- 4H-CdI2 in P63mc: HSEsol calculated minimum direct energy gap 3.36 eV, density ρ 5.58 g/cc; vs expt.: smallest direct gap = 3.8 eV (at an unstated temperature, by optical reflectivity, on a single crystal), density = 5.67 g/cm³
- BaF2 in P4/nmm: DFT (r2SCAN) density ρ 5.36 g/cc, decomposition energy ΔEd (compound minus competing phases) 57 meV atom⁻¹, atomisation energy per atom 5.37 eV per atom; vs expt.: BaF2 (Fm-3m): cohesive energy = 366.7 kcal/mol; BaF2 (fluorite, Fm-3m): density = 4.83 g/cm³
- V4CN3 in Pm-3m, non-spin-polarized: DFT (r2SCAN) average volume per atom 8.7 Å3/atom
- MgNiO2 in C2/m: DFT (r2SCAN) net magnetization 0.17 μ_B/atom
- WFeB in Pnma: DFT (PBE) bulk modulus 312 GPa
- Na5Zr2F13 in C2/m: DFT (r2SCAN) density ρ 3.42 g/cc, decomposition energy ΔEd (compound minus competing phases) -13 meV atom⁻¹, atomisation energy per atom 5.00 eV per atom
- MnS4 in P1: DFT (PBE) net magnetization 0.00 μ_B/atom
- Rb3LuBr6 in P21/c: DFT (PBE) density ρ 3.72 g/cc, decomposition energy ΔEd (compound minus competing phases) -34 meV atom⁻¹, atomisation energy per atom 3.31 eV per atom
- NbVCl4F2 in C2/m: r2SCAN+U ΔEf -2.13 eV per atom
- Na4CoO4 in P-421c: r2SCANh calculated band gap Eg 2.50 eV
- Pb2Mn3(HPO4)2(PO4)2 in P21/c: PBEsol+DMFT at 600 K, paramagnetic maximum instantaneous local moment along a single axis (DMFT) 4.88 Bohr magnetons, maximum persistent local moment μ_loc (one Cartesian component, paramagnetic DMFT) 4.9 Bohr magnetons, calculated energy gap of the paramagnetic state from dynamical mean-field theory 4.5 eV
- MgCuP in F-43m: DFT (r2SCAN) average volume per atom 16.2 Å3/atom
- NaLiGa2S4 in I-4: r2SCAN+rVV10 ΔEf -1.14 eV per atom
- WRe2OsN in P63mc: DFT (r2SCAN) shear modulus 227 GPa, Young modulus 573 GPa
- HfNF in I4/mmm: DFT (r2SCAN) ΔEf -2.76 eV per atom
- Y2Pt2Pb in P4/mbm: DFT (r2SCAN) net magnetization 0.00 μ_B/atom
- LiBeBO3 in C2221: DFT (r2SCAN) average volume per atom 7.0 Å3/atom; vs expt.: LiBeBO3 (P-1): volume = 8.54 Å³/atom (293 K, diffraction)
- Cs2Li5Zn2Cl11 in C2: DFT (r2SCAN) density ρ 2.50 g/cc, decomposition energy ΔEd (compound minus competing phases) 60 meV atom⁻¹, atomisation energy per atom 3.20 eV per atom
- BaPbHf2O6 in R3m: DFT (PBE) density ρ 8.92 g/cc, decomposition energy ΔEd (compound minus competing phases) 9 meV atom⁻¹, atomisation energy per atom 6.55 eV per atom
- La2ZrS5 in Pbam: DFT (r2SCAN) density ρ 4.79 g/cc, decomposition energy ΔEd (compound minus competing phases) 38 meV atom⁻¹, atomisation energy per atom 5.80 eV per atom; vs expt.: La2ZrS5 (Pnma): density = 5.05 g/cm³
- ordered Sr0.5Ca2.5P2 in P-3m1, element: Sr: PBEsol, harmonic DFT-PBEsol per-axis ⟨u²⟩^(1/2) of Sr at T = 298 K 0.116 Å
- Ra2LaTaO6 in C2/m: hybrid DFT (HSE06) calculated minimum direct energy gap 5.03 eV
- Ca6Ti6GeF40 in P-1: r2SCAN+U average volume per atom 16.3 Å3/atom
- Ra2LaBiO6 in P4/mnc: DFT (r2SCAN) net magnetization 0.00 μ_B/atom
- jadeite-type NaAlGe2O6 in C2/c: DFT (r2SCAN) ΔEf -2.25 eV per atom
- Rb4RaU3O12 in Cm, non-spin-polarized: r2SCAN+rVV10 density ρ 6.34 g/cc, atomisation energy per atom 5.85 eV per atom
- MnFePt2 in I4/mmm: DFT (r2SCAN) max. atomic moment 4.01 Bohr magnetons, magnetization 0.00 T, unsigned degree of spin polarisation at EF 0.0 %, magnetic energy difference ΔE = E_other − EFM (lowest-energy other order) -226 meV per magnetic atom
- Al3O4F in Cc: r2SCAN+rVV10 average volume per atom 8.9 Å3/atom
- Co2C in Pnnm: DFT (PBE) ΔEf 0.10 eV per atom; vs expt.: formation enthalpy = 4 kcal/mol (orthorhombic, 298 K)
- RbGaSnTe4 in I222: r2SCAN+rVV10 net magnetization 0.00 μ_B/atom
- Ca4AgZn4 in I4/mmm: DFT (r2SCAN) net magnetization 0.00 μ_B/atom
- FeF3 in P6322: DFT (r2SCAN) ΔEf -2.60 eV per atom; vs expt.: FeF3 (trigonal, R-3c): formation enthalpy = -1042 kJ/mol